DFT results

1. monoclinic Ba2CdIn2O6 in C2/m, no. 12: PBEsol+D3(BJ) theoretical lowest direct bandgap 1.116 eV
2. tetragonal NbSi2TaY2 in P-4m2, no. 115: DFT (r2SCAN) density of states within about 0.2 eV of the Fermi energy 0.962 states/eV per atom, Drude plasma energy ħω_p averaged over directions 3.115 eV, ω_p (basal plane) 3.026 eV, free-carrier plasma energy in the c direction 3.286 eV, directionally averaged resistivity–mean free path product 14.42 10⁻¹⁶ Ω m², resistivity–mean free path product in the basal plane 14.85 10⁻¹⁶ Ω m²
3. tetragonal scandium monotelluride (ScTe) in P4/nmm, no. 129: DFT (r2SCAN) density of states within about 0.2 eV of the Fermi energy 0.610 states/eV per atom, mean carrier speed at the Fermi energy 3.878 10⁵ m/s, Drude plasma energy ħω_p averaged over directions 3.328 eV, ω_p (basal plane) 3.975 eV, free-carrier plasma energy in the c direction 1.272 eV, directionally averaged resistivity–mean free path product 19.62 10⁻¹⁶ Ω m²
4. B19 PtV, +4.5% [001] uniaxial strain: WC density of states within about 0.2 eV of the Fermi energy 1.062 states/eV per atom, mean carrier speed at the Fermi energy 3.001 10⁵ m/s
5. cubic InIrZnZr in F-43m, no. 216, +1% [110] uniaxial strain: DFT (r2SCAN) volume 17 Å3/atom
6. tetragonal Se2TeZn3 in I-4m2, no. 119: DFT-PBEsol B_0 59 GPa
7. orthorhombic BeLi2S2 in Ibam, no. 72: PET-OMAD-S (machine-learned potential) E_form -1.2 eV/atom
8. Ca2S5O in C2: DFT (r2SCAN) (remark: doubtful: the cell and its end members may not have kept one structure) ΔH_mix relative to CaO3 (Aea2) and CaS3 (Aea2) 78.38 meV per atom
9. trigonal As2In3N in P3m1, no. 156: hybrid DFT (HSE06) volume 24 Å3/atom
10. β-NaFeO2-type magnesium silicon nitride, [100] axis strained by +2.4%, remaining dimensions unchanged: M05 theoretical band gap E_g 6.7 eV [measured: unstrained MgSiN2 (wurtzite-type superstructure, orthorhombic, Pna21): band gap 5.6 eV (powder, X-ray absorption and emission spectroscopy)]
11. tetragonal Mg2N4SiSn in I-42m, no. 121, external pressure of 20 GPa: DFT-PBEsol frequency of the lowest Γ-point optical mode (negative values denote imaginary frequencies) 191.9 cm-1, κ_l,avg (300 K) 53.31 W/mK, lattice contribution to the thermal conductivity normal to the c axis at 300 K 58.71 W/mK, lattice contribution to the c-axis thermal conductivity at 300 K 42.53 W/mK, mean κ_lat of the monoisotopic crystal at T = 300 K 59.59 W/mK
12. rhombohedral Al3As2InSb2 in R3m, no. 160: hybrid DFT (HSE06) (remark: without LO-TO splitting) ω_max(Γ) 368 cm-1